First-principles data

Q: What does DFT (r2SCAN) give for Rh$_4$Mn$_4$C (I4/mmm)?
A: The bulk modulus is 178 GPa.

Q: What does r2SCAN+rVV10 give for BiOS (P4/nmm)?
A: The ρ is 7.57 g/cm^3, the energy above the lowest-energy combination of other phases is 336 meV/atom, the crystal binding energy relative to isolated atoms is 3.49 eV atom⁻¹ and the density of states at the Fermi level is 0.16 per eV per atom.

Q: What does AFQMC on cohesion (against r2SCAN) give for MoNa$_3$N$_3$ (Cmc2$_1$)?
A: The AFQMC correction to the cohesive energy is 0.09 eV atom⁻¹.

Q: What does r2SCAN+U give for VSr$_3$O$_5$ (I4/mcm) (remark: the magnetic order is undecided)?
A: The magnetization M is 0.11 μB per atom.

Task: estimate the r2SCAN+U result for Mn2O3 (C2/c).
Answer: largest local moment 3.29 μB, magnetic polarization J 0.00 T and lowest energy among non-FM spin configurations, referenced to FM -24.2 meV per magnetic atom
When Mn2O3 (Pbca) is measured, the ordered moment is 4.2 μB (for Mn, 2 K, neutron powder diffraction).

Task: estimate the DFT (r2SCAN) result for Y2CoRu2 (Cmce).
Answer: largest local moment 1.82 μB, magnetic polarization J 0.00 T, unsigned degree of spin polarisation at E$_F$ 0.00 % and lowest energy among non-FM spin configurations, referenced to FM -15 meV per magnetic atom

Task: estimate the DFT (r2SCAN) result for YNiO3 (Pnma).
Answer: theoretical bandgap energy 0.00 eV

Task: estimate the DFT (r2SCAN) result for BeNiSi (Cmce).
Answer: formation enthalpy -0.27 eV atom⁻¹